Computed values

SrMoO4 in P21/c by r2SCAN+U -> bulk modulus 48 GPa; vs experiment: SrMoO4 (I41/a): bulk modulus = 73 GPa (from elastic constants compiled in Landolt-Börnstein)
triclinic Hf3O8Ti in P-1, triclinic by r2SCAN meta-GGA -> bulk modulus 191 GPa
rhombohedral GaIrSe3 in R3m, rhombohedral by r2SCAN+rVV10 -> bulk modulus 51 GPa
monoclinic K2O7Ti3 in P2_1/m, monoclinic by r2SCAN+U -> bulk modulus 98 GPa
trigonal Be2Ni2P in P3m1, trigonal by r2SCAN meta-GGA -> bulk modulus 174 GPa
monoclinic Au3GdO6 in C2/c, monoclinic by r2SCAN meta-GGA -> bulk modulus 109 GPa
monoclinic Lu3Se4 in C2/m, monoclinic by r2SCAN+rVV10 -> bulk modulus 58 GPa
monoclinic InSb2Se4Te2Tl3 in C2/m, monoclinic by r2SCAN meta-GGA -> bulk modulus 34 GPa
trigonal Bi3Pb in P-3m1, trigonal by r2SCAN+rVV10 -> bulk modulus 38 GPa
rhombohedral CrMgN8Sc3Zr3 in R-3m, rhombohedral by r2SCAN meta-GGA -> bulk modulus 229 GPa
triclinic MgN17Sc4Ti11 in P1, triclinic by r2SCAN meta-GGA -> bulk modulus 246 GPa
ErNi6Si4 in P-6m2 by r2SCAN meta-GGA -> bulk modulus 189 GPa
rhombohedral CaMgO6Sn2 in R3, rhombohedral by r2SCAN meta-GGA -> bulk modulus 143 GPa
K4Mg2TiNiAs4 in I222 by r2SCAN meta-GGA -> bulk modulus 31 GPa
TlCoPO4 in P21 by r2SCAN+U -> bulk modulus 43 GPa
KAlTe2 in I4/mcm by r2SCAN+rVV10 -> bulk modulus 24 GPa
orthorhombic Al9Ga3Sc2SiZn in Pmmm, orthorhombic by r2SCAN meta-GGA -> bulk modulus 89 GPa
Ti3Ru5B2 in P4/mbm by r2SCAN meta-GGA -> bulk modulus 259 GPa
Ra3Bi4O12 in Im-3m by r2SCAN meta-GGA -> bulk modulus 118 GPa
MgHgCd in I4mm by r2SCAN+rVV10 -> bulk modulus 57 GPa
cubic BaMn4O12Sr3 in Im-3m, cubic by r2SCAN+U -> bulk modulus 184 GPa
hexagonal NiRe3 in P6_3/mmc, hexagonal by r2SCAN meta-GGA -> bulk modulus 357 GPa
triclinic Fe2O5Ta in P-1, triclinic by r2SCAN+U -> bulk modulus 164 GPa
Mn4Co3Ni in Im-3m by r2SCAN meta-GGA -> bulk modulus 193 GPa
rhombohedral PbSb2Te4 in R-3m, rhombohedral by r2SCAN+rVV10 -> bulk modulus 33 GPa
tetragonal MgMnSe2 in P-4m2, tetragonal by r2SCAN meta-GGA -> bulk modulus 51 GPa
K5Cu3O4 in Cmcm by r2SCAN+U -> bulk modulus 31 GPa
YMg3Hf12C4N12 in Im-3m by r2SCAN meta-GGA -> bulk modulus 246 GPa
monoclinic IrP4Pt in P2_1/c, monoclinic by r2SCAN meta-GGA -> bulk modulus 196 GPa
tetragonal Mg5Sb4Zr2 in P-4m2, tetragonal by DFT (PBEsol) -> bulk modulus 57 GPa
awaruite (FeNi3) by r2SCAN meta-GGA -> bulk modulus 210 GPa
alpha′-Ga2S3 in Cc, monoclinic by r2SCAN meta-GGA -> bulk modulus 38 GPa; vs experiment: bulk modulus = 47 GPa (powder, high-pressure X-ray diffraction)